DFT results

Task: estimate the PBE0 result for lithium aluminum disulfide (P6$_3$/mmc, #194).
Answer: computed band gap 3.58 eV

Task: estimate the DFT-PBEsol result for Y2AuIn (P4/mmm).
Answer: elastic constant C33 104.6 GPa, elastic constant C44 41.90 GPa, Drude plasma energy (mean over directions) 4.154 eV, Drude plasma energy (in the basal plane) 3.881 eV, Drude plasma energy (along c) 4.653 eV and resistivity times mean free path, ρλ (mean over directions) 15.93 10⁻¹⁶ Ω m²

Task: estimate the DFT (LDA) result for LiGaSe2 (I-42d).
Answer: volume 22.3 Å³ per atom
Experimentally, LiGaSe2 (Pna21) has a volume of 22.98 Å³/atom (diffraction).

Q: What does r2SCAN+SOC give for ZrCuIn (P6$_3$mc, #186)?
A: The volume is 19.0 Å³ per atom.